DFT results

L-SbOF was studied in r2SCAN+D4, where its calculated band gap equals 3.8 eV.
Within HSE06 hybrid DFT, Tl2ZnF4 in I4/mmm is found to have a calculated band gap of 4.9 eV.
Within HSE06 hybrid DFT, CaHSeI in P6_3mc is found to have a calculated band gap of 4.5 eV.
half-Heusler HfIrAs was studied in r2SCAN meta-GGA, where its calculated band gap equals 0.0 eV.
Gd2Mo2C2N in C2/m was studied in r2SCAN meta-GGA, where its calculated band gap equals 0.0 eV.
Within r2SCAN meta-GGA, Sr2BiVO6 in Cmc21 is found to have a calculated band gap of 3.4 eV.
Rb3Ag3Sn14Sb6 in Pm-3 was studied in r2SCAN+rVV10, where its calculated band gap equals 0.0 eV.
Within DD-r2SCANH with spin-orbit coupling, CsWAsO6 in P3 is found to have a calculated band gap of 4.7 eV.
Within r2SCAN meta-GGA, Cs3TlCl4 in R3m is found to have a calculated band gap of 4.3 eV.
Experiment gives BaHfN2 (P4/nmm) a band gap of 2.17 eV (polycrystal, optical absorption edge). Within HSE06 hybrid DFT, BaHfN2 in P4/nmm is found to have a calculated band gap of 2.3 eV.
Within HSE06 hybrid DFT, Pb2(CN2)S in R-3m is found to have a calculated band gap of 1.5 eV.
RaGaBO4 in I-4 was studied in r2SCAN meta-GGA, where its calculated band gap equals 4.2 eV.